formula  symmetry  system  theory  remark  result  experiment
Al3As2Sb  I-4m2  at 6 GPa  HSEsol  -  volume 23 Å³/atom  -
full-Heusler NbFe2Al  Fm-3m  +2% biaxial strain in the (110) plane  DFT (r2SCAN)  without LO-TO splitting  highest zone-center phonon frequency 350 cm-1  -
Mg$_4$S$_2$SeTe  P4mm, No. 99  -  DFT (LDA)  doubtful: it includes the strain energy of another functional's geometry  formation energy -1.3 eV/atom  -
ReAlSn  P4/nmm  -  PET-OMAD-S (machine-learned potential)  -  elastic constant C44 123.3 GPa; Poisson's ratio (Hill average) 0.235; longitudinal speed of sound in a polycrystal 5.177 km/s; transverse speed of sound in a polycrystal 3.046 km/s; elastic Debye temperature 394.9 K  -
scandium nickel arsenide ScNiAs  F$\bar{4}$3m, No. 216  under biaxial strain of -1% in the (001) plane  DFT (PBEsol)  -  computed band gap 0.5 eV  -
ZnAsP  C2, No. 5  -  DFT (PBEsol)  -  highest zone-centre vibration of the computed cell 379.4 cm⁻¹  -
calcium gold fluoride CaAuF$_5$  P$\bar{1}$, No. 2  -  B3LYP  doubtful: it relaxed to a cell whose proportions differ from the given one's by over 8%  volume 19 Å³/atom  -
BaSrAu4Ag2Zn4  C2/m  -  r2SCAN+D3(BJ)  -  formation energy -0.4 eV/atom  -
Mn$_2$Ge$_2$STe$_3$  R3m, No. 160  -  MACE-MPA-0 (machine-learned potential)  not the ground state  elastic constant C44 19.51 GPa; Poisson's ratio (Hill average) 0.321; longitudinal speed of sound in a polycrystal 3.529 km/s; transverse speed of sound in a polycrystal 1.813 km/s; elastic Debye temperature 210.1 K  -
Ga2AlBP4  Amm2  -1.5% uniaxial strain along [010]  GFN1-xTB (tight binding)  -  volume 19 Å³/atom  -
indium gallium aluminum phosphide In$_2$Ga$_2$Al$_3$P$_7$  R3m, No. 160  -  DFT (r2SCAN)  -  hole mass (harmonic mean over directions) 0.334 m_e  -
Nb-V-Fe compound NbVFe  Imma, No. 74  under biaxial strain of -2.4% in the (010) plane  DFT (r2SCAN)  without LO-TO splitting  highest zone-center phonon frequency 410 cm-1  -
Zr2SSeTe2  P3m1  at 1.5 GPa  rVV10  -  computed band gap 0.0 eV  -
NiAl3  Cmcm  -  PET-MAD-S 1.6 (machine-learned potential)  -  volume 14 Å³/atom  -
Sr$_2$SSe  R$\bar{3}$m, No. 166  -  DFT (PBEsol)  -  lowest optical phonon at the zone centre (negative if imaginary) 103.2 cm⁻¹; mean lattice thermal conductivity at 300 K 7.146 W/(m K); lattice thermal conductivity across the c axis at 300 K 7.055 W/(m K); lattice thermal conductivity along the c axis at 300 K 7.328 W/(m K); mean lattice thermal conductivity at 300 K with a single isotope of each element 7.296 W/(m K)  -
sodium indium aluminum sulfide Na$_2$InAlS$_4$  I$\bar{4}$, No. 82  -  DFT (PBEsol)  -  formation energy -1.0 eV/atom  -
Sc-Cu-Cd compound ScCu$_4$Cd  F$\bar{4}$3m, No. 216  under biaxial strain of +2.4% in the (110) plane  DFT (PBEsol)  -  volume 14 Å³/atom  -
zinc bismuth iodide ZnBiI  Cmcm, No. 63  -  HSE06+D3(BJ)  -  computed smallest direct gap 0.519 eV  -
HgMg$_4$SSe$_4$  R3m, No. 160  -  DFT (PBEsol)  doubtful  mean electronic relative permittivity 5.955; long-wavelength refractive index (mean over directions) 2.440  -
scandium indium nitride Sc$_3$InN$_4$  Pm$\bar{3}$m, No. 221  uniaxial [111] strain of -1%  DFT (r2SCAN)  -  lattice constant a 4.544 Å; density 5.410 g/cm³; mean distance to the nearest neighbour 2.272 Å; shortest distance from N to its first shell of neighbours 2.272 Å; longest distance from N to its first shell of neighbours 2.272 Å; mean transverse strain 0.190 %  -
tetragonal Cu$_2$HgI$_4$  -  uniaxial [001] strain of +3%  DFT (r2SCAN)  -  volume 34 Å³/atom  unstrained Cu2HgI4 (I-42m): volume = 32.45 Å³/atom (diffraction)
scandium indium yttrium nitride Sc$_2$In$_2$YN$_5$  C2/m, No. 12  -  DFT (LDA)  doubtful: it includes the strain energy of another functional's geometry  formation energy -1.4 eV/atom  -
Zr$_2$Hf$_2$CoIrSi$_4$  C222, No. 21  -  MACE-MPA-0 (machine-learned potential)  -  shear modulus (Hill average) 61.79 GPa; Young's modulus (Hill average) 164.8 GPa; Poisson's ratio (Hill average) 0.333; longitudinal speed of sound in a polycrystal 5.243 km/s; transverse speed of sound in a polycrystal 2.623 km/s; elastic Debye temperature 342.8 K  -
hafnium vanadium nitride HfV$_3$N$_4$  Pmm2, No. 25  lattice fixed to that of HfNb$_3$N$_4$  rSCAN  -  net magnetic moment 0.3 μB/atom  -
Sn  Cmcm, No. 63  -  DFT (PBEsol)  -  bulk modulus 36 GPa  Sn (I41/amd): bulk modulus = 58.2 GPa (cast)
cubic ZnSe  -  uniaxially strained by +1% along [110], zero transverse strain  PET-OMat-S (machine-learned potential)  -  energy relative to the unstrained cell 0.705 meV/atom; uniaxial stress, positive in tension 0.962 GPa  -
Nb-V-Au compound NbVAu$_2$  P4/mmm, No. 123  under biaxial strain of -1.5% in the (110) plane  hybrid DFT (HSE06)  -  volume 16 Å³/atom  -
Ti-Ta-Mo compound TiTa$_2$Mo  P4/mmm, No. 123  -  N12  -  volume 17 Å³/atom  -
Nb-Cr compound Nb$_5$Cr  Cmmm, No. 65  -  PET-OMat-S (machine-learned potential)  -  volume 17 Å³/atom  -
gallium tantalum oxide GaTaO$_4$  Cmmm, No. 65  -  DFT (PBEsol)  -  hole mass (harmonic mean over directions) 1.761 m_e; shear modulus (Hill average) 100.9 GPa; Young's modulus (Hill average) 260.4 GPa; Poisson's ratio (Hill average) 0.290; longitudinal speed of sound in a polycrystal 6.525 km/s  -
tungsten molybdenum selenide W$_3$MoSe$_8$  P$\bar{6}$m2, No. 187  under biaxial strain of -1.2% in the (0001) plane  r2SCAN+rVV10  -  lowest optical phonon at the zone centre (negative if imaginary) 15.42 cm⁻¹  -
B2 TiCo  Pm$\bar{3}$m, No. 221  under biaxial strain of +3% in the (110) plane  PET-OMat-S (machine-learned potential)  -  lowest optical phonon at the zone centre (negative if imaginary) 189.2 cm⁻¹  -